DFT results

- CdBiO2Br (space group P21/m, no. 11): DFT (PBEsol) cell length a 6.364 angstrom, lattice parameter b 4.183 angstrom, cell parameter along the c axis 7.581 angstrom
- Li3Mg3Ag2 (space group Amm2, no. 38), cadmium substituting for lithium (site 1 of 2), 1 in every 12 substituted: DFT (PBEsol) cell length a 4.804 angstrom, lattice parameter b 5.864 angstrom, cell parameter along the c axis 10.26 angstrom, mean dopant-site bond length (CN = 12) 2.951 angstrom, relative change in volume per atom 0.226 %
- gallium monosulfide (GaS) (space group P63mc, no. 186): r2SCAN+D3(BJ) cell length a 3.579 angstrom, cell parameter along the c axis 31.07 angstrom, D_calc 3.924 g/cm3, mean nearest-neighbour distance 2.326 angstrom, mean interlayer distance 7.767 angstrom [experiment: GaS (hexagonal (lamellar), P63/mmc): density 3.86 g/cm³]
- SnGeSi2O8 (space group Cmm2, no. 35): DFT (r2SCAN) cell length a 6.123 angstrom, lattice parameter b 6.266 angstrom, cell parameter along the c axis 5.755 angstrom
- InGaAl2O6 (space group Cm, no. 8): DFT (PBEsol) cell length a 12.44 angstrom, lattice parameter b 3.086 angstrom, cell parameter along the c axis 5.843 angstrom, D_calc 5.072 g/cm3, mean nearest-neighbour distance 1.828 angstrom, avg. distance from In to its 6 NNs 2.149 angstrom
- Mo6GaSb (space group Pm-3): DFT (PBE) cell length a 5.039 angstrom
- dilithium telluride (Li2Te), (111)-oriented film, ~11 Å thick: DFT (PBE) cell length a 4.612 angstrom, mean nearest-neighbour distance 2.779 angstrom, thickness between the outermost atoms 8.889 angstrom
- Ti2TaNbRu4 (space group P4/mmm, no. 123): DFT (PBEsol) cell length a 4.375 angstrom, cell parameter along the c axis 6.196 angstrom
- TiSn2NbS8 (space group P3m1, no. 156): PBE+D3(BJ) cell length a 3.513 angstrom, cell parameter along the c axis 22.91 angstrom
- Hf2ZrNbO8 (space group Amm2, no. 38): DFT (PBEsol) cell length a 3.556 angstrom, lattice parameter b 7.112 angstrom, cell parameter along the c axis 10.21 angstrom
- BaAl2Si2 (space group Pnma, no. 62): DFT (PBE) cell length a 10.13 angstrom, lattice parameter b 4.264 angstrom, cell parameter along the c axis 10.94 angstrom, D_calc 3.478 g/cm3, mean nearest-neighbour distance 2.690 angstrom, closest atom–atom distance 2.524 angstrom [experiment: a = 10.074, b = 4.226, c = 10.865 Å (10 K, diffraction, on the paper's own axes)]
- InGa2AlS6 (space group Cm, no. 8): PBE+D3(BJ) cell length a 15.95 angstrom, lattice parameter b 3.692 angstrom, cell parameter along the c axis 7.084 angstrom, D_calc 3.864 g/cm3, mean nearest-neighbour distance 2.327 angstrom, conventional unit-cell parameter β 102.7 deg